With hybrid DFT (HSE06), we obtain for the orthorhombic AuGa (110) surface (Pnma) (7.8 Å film) a calculated band gap of 0.00 eV. As measured, bulk AuGa (Pnma) has a band gap of 0 eV (a metal, no gap).
Calculations on the half-Heusler TiIrAs (110) surface (F-43m) (8.3 Å film) with r2SCAN+SOC (remark: doubtful: the gap is so narrow that the bands may be crossed or inverted) yield a calculated band gap of 0.04 eV.